First-principles data

Task: estimate the MS1 result for Cd substituting for Ta in M-YTaO4 (C2/c) (1 in 4).
Answer: cell spin magnetic moment 3.001 μB and maximum local spin moment 0.662 μB

Task: estimate the DD-r²SCANH result for Se substituting for Cl (site 1 of 2) in Li6NCl3 (P-3m1) (1 in 12) (remark: doubtful).
Answer: calculated maximum gap around the Fermi energy 4.074 eV, cell spin magnetic moment 0.000 μB and maximum local spin moment 0.000 μB

Q: What does r²SCAN-L give for a neutral Ba interstitial in BaMg8Al4 (I4/mmm) (52-atom cell, from the pure elements) (remark: doubtful: it includes the strain energy of another functional's geometry)?
A: The E_form is 2.7 eV.

Task: estimate the r²SCAN+D3(BJ) result for a bismuth dopant on a niobium site (site 2 of 2) in niobium(IV) selenide (NbSe₂) (P6₃/mmc) (substitution level 1/12).
Answer: unit cell dimension a 3.527 Å, lattice parameter c 25.05 Å, mean distance between the dopant and its 6 nearest neighbours 2.869 Å and change in average atomic volume 3.530 %

In experiments on undoped K2HN3C3O3 (Cmcm), the optical gap is 4.94 eV (UV absorption cut-off edge).
Q: What does DFT-LDA give for a silicon dopant on a carbon site (site 2 of 2) in K₂HN₃C₃O₃ (Cmcm) (substitution level 1/6)?
A: The calculated maximum gap around the Fermi energy is 3.769 eV and the calculated occupied-unoccupied gap is 3.769 eV.

Task: estimate the DFT-LDA result for the (11-20) surface of PbSnSSe (R3m) (6.3 Å thick film) (remark: doubtful: it includes the strain energy of another functional's geometry).
Answer: surface energy γ 0.6 J/m²

Q: What does r²SCAN+D3(BJ) give for a tin dopant on a gallium site (site 1 of 3) in InGa₃Te₄ (P6₃mc) (substitution level 1/18)?
A: The unit cell dimension a is 4.143 Å, the lattice parameter c is 34.43 Å, the mean distance between the dopant and its 4 nearest neighbours is 2.898 Å and the change in average atomic volume is 0.817 %.

Q: What does DFT (PBEsol) give for a silicon dopant on an aluminum site in beta-Mn-type Mo₃Al₂C (substitution level 1/8)?
A: The energy of substitution is -0.1 eV.

Q: What does optPBE-vdW give for the (11-20) surface of Sc₂N (P6₃mc) (9.6 Å thick film)?
A: The work function is 3.2 eV.

Task: estimate the optB88-vdW result for a (001) film of SrZn (about 12 Å thick).
Answer: calculated energy gap 0.0 eV

Q: What does WC give for the (110) surface of BaSr (I4₁/amd) (10.1 Å thick film)?
A: The density of states N(E) averaged over approximately EF ± 0.2 eV is 0.708 states/eV per atom.

Q: What does HSE06 hybrid DFT give for a neutral native selenium interstitial in Sc₄BiSe₃ (Pmmm) (simulation box of 32 atoms)?
A: The density of states N(E) averaged over approximately EF ± 0.4 eV is 0.397 states/eV per atom.

Q: What does HSE06 hybrid DFT give for Hf₂Nb₂TaTi₃C₈ (P1)?
A: The calculated energy gap is 0.0 eV.

In experiments on Li3SmBi2 (P-3m1), the volume is 22.88 Å³/atom (200 K, diffraction).
Q: What does DFT (PBEsol) give for Li₃SmBi₂ (P-3m1)?
A: The volume is 23 Å³/atom.

Experiment gives FeB (Pnma) a volume of 8.23 Å³/atom (300 K, diffraction).
Q: What does DFT (PBEsol) give for FeB (Cmcm)?
A: The volume is 8 Å³/atom.

Q: What does DFT (PBEsol) give for an antimony dopant on a tellurium site in ScTlTe₂ (R-3m) (substitution level 1/14)?
A: The energy of substitution is 1.2 eV.

Task: estimate the DFT (PBEsol) result for the (110) surface of inverse Heusler Mn₂CoGa (F-43m) (4.0 Å thick film).
Answer: density of states N(E) averaged over approximately EF ± 0.2 eV 0.665 states/eV per atom, spin polarisation of the electronic states near the Fermi level -33.93 % and maximum local spin moment 3.765 μB

Q: What does r2SCAN meta-GGA give for Al2B2P3Sb (R3m)?
A: The calculated lowest direct bandgap is 0.930 eV.

Q: What does r²SCAN+D3(BJ)-ATM give for a carbon dopant on an oxygen site (site 3 of 3) in SrTa₄O₁₁ (P6₃22) (substitution level 1/22)?
A: The cell spin magnetic moment is 2 μB and the maximum local spin moment is 1.123 μB.

Task: estimate the HSEsol result for a sheet of NbCo2Te3 (P21/m) (1 layer).
Answer: density of states N(E) averaged over approximately EF ± 0.2 eV 0.119 states/eV per atom and maximum local spin moment 1.950 μB

Task: estimate the r2SCAN meta-GGA result for a lead dopant on a molybdenum site (site 1 of 4) in TaMo₃ (P4/mmm) (substitution level 1/24).
Answer: density of states N(E) averaged over approximately EF ± 0.4 eV 0.529 states/eV per atom

Task: estimate the r2SCAN meta-GGA result for the (100) surface of ZrTi₂GeO₈ (Cmm2) (9.7 Å thick film).
Answer: surface energy γ 1.0 J/m²

Q: What does vdW-DF give for the (001) surface of Ca₄Ir (I4₁/amd) (8.1 Å thick film) (remark: doubtful: it includes the strain energy of another functional's geometry)?
A: The surface energy γ is 0.7 J/m².

Task: estimate the PBEsol+DMFT result for the (110) surface of Nb2CrRuN2 (P4mm) (4.3 Å film).
Answer: calculated energy gap 0.0 eV